Simulation summary

D024 ZrPd3
functional: PBE
V/N: 16.3 Å³ per atom
experiment: volume = 15.74 Å³/atom (diffraction)

alpha-ThSi2-type LaSi2
functional: PBE
V/N: 21.8 Å³ per atom

sulvanite Cu3NbS4
functional: HSE06+D3
V/N: 19.8 Å³ per atom
experiment: volume = 20.80 Å³/atom (294 K, diffraction)

BaHgSe2 (space group Pmc2_1)
functional: PBE+D3
V/N: 30.8 Å³ per atom
experiment: volume = 30.76 Å³/atom (153 K, diffraction)

LuSi (space group Cmcm)
functional: HSE06
V/N: 20.1 Å³ per atom

Th3P4-type Nd3Te4
functional: r2SCANh
V/N: 31.1 Å³ per atom
experiment: volume = 29.95 Å³/atom (diffraction)

Mn5Si3-type Zr5Si3 (space group P6_3/mcm)
functional: MACE-MPA-0 (a learned potential that was trained on PBE), at its own relaxed structure and not DFT's
V/N: 19.1 Å³ per atom
experiment: volume = 18.71 Å³/atom (diffraction)

half-Heusler DyNiSb
functional: optB88-vdW
V/N: 21.2 Å³ per atom
experiment: volume = 20.92 Å³/atom (diffraction)

Ag2VI3O11 (space group Pbca)
functional: r2SCAN
V/N: 14.4 Å³ per atom

Hg3AsS4Cl (space group P63mc)
functional: B3LYP
remark: it relaxed far from the starting structure
V/N: 30.0 Å³ per atom

grossite CaAl4O7
functional: optB88-vdW
V/N: 12.6 Å³ per atom
experiment: volume = 12.40 Å³/atom (diffraction)

AlB2-type MnB2 (space group P6/mmm)
functional: r2SCAN+D4
V/N: 7.8 Å³ per atom
experiment: volume = 7.93 Å³/atom (diffraction)

LiF (space group Fm-3m)
functional: optB88-vdW
V/N: 8.2 Å³ per atom
experiment: volume = 8.17 Å³/atom (diffraction)

Bi12GeO20 (space group I23)
functional: vdW-DF-cx
V/N: 15.7 Å³ per atom
experiment: volume = 15.82 Å³/atom (diffraction)

half-Heusler TiCoSn
functional: HSEsol
V/N: 17.2 Å³ per atom
experiment: volume = 17.97 Å³/atom (diffraction)

CsSbS2 (space group P2_1/c)
functional: LDA
V/N: 29.9 Å³ per atom
experiment: volume = 32.64 Å³/atom (diffraction)

dolerophanite (Cu2O(SO4))
functional: r2SCAN
V/N: 11.9 Å³ per atom
experiment: volume = 11.94 Å³/atom (diffraction)

CaV2O6 (space group C2/m)
functional: revTPSS
remark: it relaxed far from the starting structure
V/N: 15.5 Å³ per atom

Cs2AgF4 (space group Cmce)
functional: HSE06
V/N: 22.2 Å³ per atom
experiment: Cs2AgF4 (I4/mmm): volume = 21.27 Å³/atom (diffraction)

CsGdHgSe3 (space group Cmcm)
functional: PBE0
V/N: 32.7 Å³ per atom
experiment: volume = 30.58 Å³/atom (153 K, diffraction)

n = 2 Ruddlesden–Popper Sr3Ti2O7
functional: r2SCAN+D3
V/N: 12.8 Å³ per atom
experiment: volume = 12.92 Å³/atom (diffraction)

half-Heusler LuPtBi (space group F-43m)
functional: r2SCAN
V/N: 24.2 Å³ per atom

wurtzite ZnO (space group P6_3mc)
functional: PBE
V/N: 12.3 Å³ per atom
experiment: volume = 11.90 Å³/atom (293 K, diffraction)

La2Ti2O7 (space group P21)
functional: vdW-DF2
V/N: 13.7 Å³ per atom
experiment: volume = 12.65 Å³/atom (diffraction)

L12 TiRh3
functional: OFR2
V/N: 13.8 Å³ per atom
experiment: volume = 13.96 Å³/atom (diffraction)

Ba5In4Te4S7 (space group Imm2)
functional: revPBE+D3
V/N: 30.9 Å³ per atom
experiment: volume = 31.43 Å³/atom (293 K, diffraction)

ThSi2-type BaGe2 (space group I4_1/amd)
functional: BLYP
V/N: 31.1 Å³ per atom
experiment: volume = 27.93 Å³/atom (diffraction)

B20 PtAl
functional: MACE-MPA-0 (a learned potential that was trained on PBE), at its own relaxed structure and not DFT's
V/N: 14.7 Å³ per atom

siderite (FeCO3)
functional: RPBE
V/N: 10.5 Å³ per atom
experiment: volume = 9.76 Å³/atom (diffraction)

Rb4Ge(P2S6)2 (space group C2/c)
functional: r2SCANh
V/N: 28.4 Å³ per atom
experiment: volume = 27.35 Å³/atom (293 K, diffraction)

cubic Laves phase HoPt2
functional: rev-vdW-DF2
V/N: 18.4 Å³ per atom
experiment: volume = 18.23 Å³/atom (diffraction)

gray As (space group R-3m)
functional: LDA
V/N: 20.4 Å³ per atom
experiment: volume = 21.53 Å³/atom (diffraction)